HSEsol run on CsCl-type ammonium chloride (space group P-43m) finished: volume = 9.1 Å³ per atom
DFT-r2SCAN run on reedmergnerite (NaSi3BO8) finished: volume = 11.3 Å³ per atom; vs measured: volume 11.33 Å³/atom (diffraction)